Calculated properties

Formula  Space group  System  Functional  Remark  Volume [Å³/atom]  experiment
EuPtSn2Si  I4mm  -  PET-OMat-S (machine-learned potential)  -  23.3  -
WNi₂  Immm  -  HISS  -  11.9  -
In3GaAlN5  R3m  -  DFT-LDA  -  13.3  -
CsAgAlF₆  C2  -  GGA-PBEsol  -  18.4  CsAgAlF6 (Pnma): volume 15.37 Å³/atom (diffraction)
1T-HfSe₂  -  -0.5% [112̄0] uniaxial strain  PET-MAD-S 1.6+D3(BJ) (machine-learned potential)  -  25.1  -
SrAg₂GeS₄  I222  -  HISS+SOC  -  22.6  -
MgCu₂S₂  P3̄m1  -  PBEsol+D3  -  14.7  -
Y2Sc2GaN5  Immm  -  HSE  -  12.4  -
Ta₂Hf₅  I4/mmm  -  r²SCAN  -  21.2  -
Rb₃SO₄F  P4̄3m  -  vdW-DF3-opt2  -  19.7  -
TaMo2  Fd-3m  -  PET-MAD-S 1.6 (machine-learned potential)  -  16.5  -
CaBe2P2  P-3m1  -  r²SCAN  -  16.1  -
BaAg₂SnS₄  I222  -  r²SCAN  -  25.4  volume 24.78 Å³/atom (diffraction)
MgZn2Cd4O7  Imm2  -  r²SCAN  -  14.2  -
Cd6Si2N  Fm-3m  -  PET-OMAD-S (machine-learned potential)  -  18.7  -
Sr₄As₂ClBr  P2/m  -1% isotropic strain within the (100) plane  r²SCAN  -  31.9  -
Y2In2S  R-3m  +2% biaxial strain in the (0001) plane  PET-MAD-S 1.6 (machine-learned potential)  -  27.1  -
MgCdTe₂  Pmn2₁  -  r²SCAN  -  34.5  -
Sn₂CGe  P3m1  -  HSEsol+SOC  -  21.2  -
Pb₆HgSTe₆  R3m  -  HISS+SOC  doubtful: this method may have relaxed the cell to another structure than the given one  33.2  -
YNiB₂  Amm2  -  DFT-LDA  -  13.0  -
CdSnBi2  I-42d  -  MS-B86bl  -  38.5  -
Bi₄As₂Se₃  P3̄m1  -1% [11̄00] uniaxial strain  HSE06+D3  -  27.8  -
Mo₃W₅  C2  -  r²SCAN  -  15.8  -